GGA-PBEsol run on Ta5Co (C2/m) finished: volume = 16.4 Å³ per atom
GGA-PBEsol run on CsBrCl2 (P63/mmc) finished: volume = 49.3 Å³ per atom
MACE-MPA-0 (machine-learned potential) run on CNbRuZr (No. 187) finished: volume = 14.8 Å³ per atom
GGA-PBEsol run on Mn3CoP4 (Pm) finished: volume = 11.1 Å³ per atom
r2SCAN meta-GGA run on RuTa (No. 65) finished: volume = 15.7 Å³ per atom [lab value: RuTa (P4/mmm): volume 15.37 Å³/atom (diffraction)]
MACE-MPA-0 (machine-learned potential) run on CdO3Zn2 (No. 139) finished: volume = 11.5 Å³ per atom
SevenNet-l3i5 (machine-learned potential) run on CoGeHf (No. 189) finished: volume = 15.2 Å³ per atom
PET-OMat-S (machine-learned potential) run on MnSe8Ti4 (No. 216) finished: volume = 22.8 Å³ per atom